Computed values

Within LDA+U, tetragonal Pb3In2O5F2 [#139] is found to have an average electron effective mass of 0.48 m0.
Experimentally, unstrained WO3 (P21/c) has a volume of 13.22 Å³/atom (diffraction). tetragonal WO3 [#113] ((001) plane strained biaxially by -1.2%) was studied in PET-OMAD-S (machine-learned potential), where its cell volume per atom equals 14 Å^3/atom.
TaWS4 [P-3m1] was studied in PBE (remark: doubtful), where its DOS within ~0.4 eV of E_F equals 0.319 states/eV per atom.
cubic PbZrO3 (optimization started from an orthorhombic Pmmm cell) was studied in r2SCAN, where its relative total energy (Pm-3m phase taken as zero) equals 0.00 meV atom⁻¹.